DFT results

Crystal  Symmetry  Case  observed  Functional  Remark  Result
CsGa7  R-3m  +2% uniaxial strain parallel to [0001]  unstrained CsGa7 (R-3m): volume 22.97 Å³/atom (diffraction)  DFT-LDA  -  mean atomic volume 22 Å^3/atom
Lu4Ti3O12  R-3  under biaxial strain of -2% in the (0001) plane  -  optB88-vdW  doubtful  effective mass of electrons 1.61 m_e
SiO2  I4/mmm  at 12 GPa  SiO2 (P42/mnm) at ambient pressure: optical gap 8.75 eV (single crystal, 290 K, optical absorption threshold)  DFT (PBE)  -  theoretical smallest valence-to-conduction band gap at the same k-point 5.442 eV
W4Se7Te  P3m1  -  -  PET-OMAD-S+D3(BJ) (machine-learned potential)  -  mean atomic volume 19 Å^3/atom
Sn3PbS2Se2  -  sheet  -  PBE0@PBE  -  theoretical smallest valence-to-conduction band gap at the same k-point 2.318 eV
Ta  Im-3m  -  -  RPBE  -  D(E) averaged from about 0.2 eV below to about 0.2 eV above E_F 1.290 states/eV per atom; average band velocity magnitude at E_F 6.149 10⁵ m/s
LiPb  Fd-3m  -  LiPb (R-3m): volume 22.21 Å³/atom (diffraction)  DFT (PBE)  -  mean atomic volume 26 Å^3/atom
Pb3SSe2  P-3m1  -  -  DFT (PBE)  -  lowest optical phonon frequency at Γ (imaginary shown as negative) 39.99 cm-1
Li2TaNbO6  R3  at a pressure of 4 GPa  -  PBEsol0  -  theoretical bandgap 5.8 eV
PtO8ICl  R3  -  -  rVV10  without LO-TO splitting  highest optical phonon frequency at Γ 1133 cm-1
TaNbSb2  Cm  -  -  PW91  doubtful: it includes the strain energy of another functional's geometry  enthalpy of formation 0.0 eV atom⁻¹
InSrH3  Pm-3m  on the lattice of LiSrH3  -  PET-OMat-S (machine-learned potential)  -  lowest optical phonon frequency at Γ (imaginary shown as negative) -149.6 cm-1
ZrHfSe4  Pmmn  -  -  DFT-LDA  -  ρ 7.164 g/cm3; average nearest-neighbor distance 2.644 Å; a 4.543 Å; cell parameter along the b axis 4.543 Å; c lattice constant 13.15 Å; avg. NN distance at the Se site (10 neighbors) 3.089 Å
Ca2GaSb  Amm2  -  -  DFT (PBEsol)  -  mean atomic volume 27 Å^3/atom
MnGaSe2I  P2/m  cell parameters taken from MnGaSe2Br  -  MS2  -  theoretical bandgap 0.0 eV
MnS2 (manganese disulfide)  Pnnm  -1.5% uniaxial strain parallel to [100]  -  DFT (PBEsol)  -  magnetic moment per atom 0.0 Bohr magnetons per atom
SrCeO3 (strontium cerate)  P3m1  -3% biaxial strain in (0001), no Poisson relaxation  -  DFT (r2SCAN)  doubtful  direction-averaged hole mass m_h (harmonic mean) 3.783 m_e
YScAlN3  P3m1  -  -  r2SCANh  -  theoretical smallest valence-to-conduction band gap at the same k-point 2.642 eV
AuCu2Co  F-43m  -  -  rVV10  -  mean atomic volume 14 Å^3/atom
MgCdIn4O8  F-43m  cell parameters taken from MgCdGa4O8  -  rSCAN  doubtful  direction-averaged hole mass m_h (harmonic mean) 6.327 m_e
YLuO3  P3m1  -  -  MACE-MPA-0 (machine-learned potential)  without LO-TO splitting  highest optical phonon frequency at Γ 493 cm-1
InAl3O6  R-3  -  -  r2SCAN+D3(BJ)  -  theoretical smallest valence-to-conduction band gap at the same k-point 4.698 eV
Dion–Jacobson layered perovskite CsLaNb2O7  -  uniaxially strained by +2.25% along [001], zero transverse strain  -  MACE-MPA-0 (machine-learned potential)  -  E(ε) − E(0) 2.019 meV per atom; uniaxial stress (+ tensile, − compressive) 1.633 GPa
TaNbC2  P4/mmm  +1.5% uniaxial strain parallel to [110]  -  DFT (PBEsol)  -  lowest optical phonon frequency at Γ (imaginary shown as negative) 173.5 cm-1